Simulation summary

TiV5C4 (C2/m) / r2SCAN (remark: the magnetic order is undecided) / net magnetic moment μ: 0.04 μ_B/atom
cubic Ca3BiP (Pm-3m, No. 221) / HSE06 / net magnetic moment μ: 0.00 μ_B/atom
Mg2RuGe (P63/mmc) / r2SCAN+rVV10 / atomic volume: 17.3 Å³/atom
hexagonal LaPd5 (P6/mmm, No. 191), (21-30) slab / r2SCAN / surface energy γ: 1.47 J/m^2
monoclinic Ba3Ca2Si2N6 (C2/c, No. 15) / r2SCAN / atomic volume: 17.2 Å³/atom
tetragonal ScZr2Ga2 (P4/mbm, No. 127) / r2SCAN / E_form: -0.62 eV atom⁻¹
monoclinic MgBe2S3 (Cc, No. 9) / r2SCAN / r2SCAN-BTE κl ∥ a at 300 K: 22.31 W m⁻¹ K⁻¹ / κL along b at 300 K (r2SCAN, phonon BTE): 22.01 W m⁻¹ K⁻¹ / κph ∥ c (300 K, BTE, r2SCAN): 22.19 W m⁻¹ K⁻¹ / phonon mean free path at 50% cumulative lattice thermal conductivity at 300 K (BTE, r2SCAN): 119.6 nm / average LTC at 300 K excluding isotope scattering, from r2SCAN Boltzmann transport calculations: 22.65 W m⁻¹ K⁻¹ / four-phonon contribution to the total scattering rate of heat-carrying phonons at 300 K (BTE, r2SCAN): 4.5 %
orthorhombic YPdGa2 (Cmcm, No. 63) / r2SCAN / intrinsic coherence length ξ0 from r²SCAN: 4894 nm / intrinsic London penetration depth calculated with r²SCAN: 52 nm / twice the first moment of the Eliashberg function α²F(ω): 91.7 meV² / r2SCAN logarithmically averaged phonon energy ħω_log: 13.6 meV
zircon-type ZrSiO4 / Boltzmann equation in r2SCAN / off-diagonal share of the lattice thermal conductivity at 600 K from r2SCAN Boltzmann transport: 6.00 % / κL anisotropy (max/min) at 600 K from the r²SCAN phonon BTE: 1.19 / worst-direction phonon thermal conductivity kph at 600 K (Boltzmann transport, r2SCAN): 9.58 W m⁻¹ K⁻¹ / mean ratio of phonon line width to phonon frequency at 600 K (DFT-BTE, r2SCAN): 1.90 % / average κL (r2SCAN, 600 K): 10.19 W m⁻¹ K⁻¹
tetragonal Ti4Cd3 (I4/mmm, No. 139) / r2SCAN / spin polarization P of the electric current (P < 0 for minority spin): 0.00 % / smallest unscreened plasma frequency for any polarisation direction: 3.32 eV / largest plasma energy ħω_p along any direction: 3.81 eV / resistivity–mean free path product: 17.3 10⁻¹⁶ Ω m² / ρλ along the best axis: 14.9 10⁻¹⁶ Ω m² / resistivity scaling figure of merit ρ0 × λ (worst axis): 25.5 10⁻¹⁶ Ω m²
tetragonal ordered Ga0.5Al0.5P (P-4m2, No. 115) / TASK / calculated energy difference ΔEg between the smallest direct and fundamental band gaps in TASK: 0.23 eV
monoclinic Cu2SiSe3 (Cc, No. 9) / r2SCANh (remark: without LO-TO splitting) / highest phonon wavenumber at q = 0 (without LO–TO splitting): 445 cm⁻¹
chalcopyrite copper gallium telluride (I-42d, No. 122) / HSE06 / lattice contribution to the a-axis thermal conductivity at 300 K (HSE06 + BTE): 9.78 W m⁻¹ K⁻¹ / bb component of the lattice thermal conductivity tensor at 300 K (BTE with HSE06 force constants): 9.78 W m⁻¹ K⁻¹ / κL along c at 300 K (HSE06, phonon BTE): 10.24 W m⁻¹ K⁻¹ / MFP below which phonons contribute 50% of κ_lat at 300 K (HSE06, BTE): 159.7 nm / isotropic average of κl at 300 K in the absence of isotopic disorder (HSE06 Boltzmann transport calculation): 10.11 W m⁻¹ K⁻¹ / proportion of heat-carrying phonon scattering due to 4-phonon interactions at 300 K (Peierls-Boltzmann equation, HSE06 hybrid functional): 15.0 %; vs measured: thermal conductivity = 0.064 W/(cm K) (chalcopyrite), thermal conductivity = 8 W/(m K) (polycrystal, 295 K, laser flash with Dulong-Petit heat capacity)
B1 vanadium carbide / r2SCAN / atomic volume: 8.9 Å³/atom; vs measured: volume = 9.14 Å³/atom (diffraction)
Mg3Zn2Ga3 (Pmmm) / r2SCAN / E_form: -0.06 eV atom⁻¹
tetragonal CuGa2AsTe2 (I-4m2, No. 119) / r2SCAN+rVV10 / net magnetic moment μ: 0.00 μ_B/atom
rhombohedral Ba3LaO4 (R-3m, No. 166), spin-orbit: if heavy / r2SCAN / r2SCAN square-wire resistivity ρ (w = 8 nm, T = 300 K, any SOC correction included): 74.7 micro-ohm cm
orthorhombic IrPtB (Fdd2, No. 43), (0 1 0) slab / r2SCAN / work function Φ: 5.44 eV
rhombohedral MgHg2Cd2Te5 (R3m, No. 160) / r2SCAN+rVV10 / calculated VBM–CBM gap: 0.40 eV
monoclinic diindium pentatelluride (In2Te5) (C2/m, No. 12), gap: own, wavelength: 589, thickness: 500 / r2SCAN+rVV10 with independent particles and r2SCAN+rVV10's gap, at long wavelengths / n(0) (IPA): 3.736 / static birefringence Δn (IPA): 0.954
trigonal Fe3AlSi2 (P-3m1, No. 164) / r2SCAN / atomic volume: 10.5 Å³/atom
trigonal Bi4GaTe7 (P-3m1, No. 164) / r2SCAN+rVV10 / incompressibility: 31 GPa
monoclinic ordered Mn2Ga0.5Al2.5 (C2/m, No. 12) / r2SCAN / atomic volume: 15.1 Å³/atom
GeVO4 (I41md) / r2SCAN+U / ρ: 5.43 g cm⁻³ / E_hull (compound itself excluded from the hull): -1 meV atom⁻¹
NiAl2 (Fm-3m), spin-orbit: if heavy / r2SCAN / r2SCAN square-wire resistivity ρ (w = 8 nm, T = 300 K, any SOC correction included): 14.2 micro-ohm cm
tetragonal lanthanum diiodide (LaI2) (I4/mmm, No. 139) / vdW-DF3-opt2 / net magnetic moment μ: 0.00 μ_B/atom
orthorhombic Rb2SnO2 (P212121, No. 19) / HSE06 / calculated VBM–CBM gap: 3.02 eV
orthorhombic ordered Hf0.25Ti0.75N (Cmmm, No. 65) / r2SCAN / spin polarization P of the electric current (P < 0 for minority spin): 0.00 % / smallest unscreened plasma frequency for any polarisation direction: 6.61 eV / largest plasma energy ħω_p along any direction: 6.95 eV / resistivity–mean free path product: 7.3 10⁻¹⁶ Ω m² / ρλ along the best axis: 7.1 10⁻¹⁶ Ω m² / resistivity scaling figure of merit ρ0 × λ (worst axis): 7.6 10⁻¹⁶ Ω m²
Mg2ZnTe3 (Cmc21) / r2SCAN+rVV10 / calculated VBM–CBM gap: 2.73 eV
SrZnBi2 (I4/mmm), (112) surface / PBEsol / surface energy γ: 0.59 J/m^2
trigonal ZrGe2O6 (P-31m, No. 162) / r2SCAN / ρ: 5.87 g cm⁻³ / E_hull (compound itself excluded from the hull): 35 meV atom⁻¹ / cohesive energy: 5.83 eV atom⁻¹
calcite-type aluminum orthoborate / HSE06 / calculated VBM–CBM gap: 7.95 eV